How well do first-principles methods describe cryolite-type Na3AlH6?

Volume. Calculations give 11.16 Å³/atom with DFT-r2SCAN, 11.49 Å³/atom with DFT-PBE and 10.94 Å³/atom with r2SCAN+rVV10. In the lab it is 11.48 Å³/atom (diffraction) and 10.59 Å³/atom (diffraction).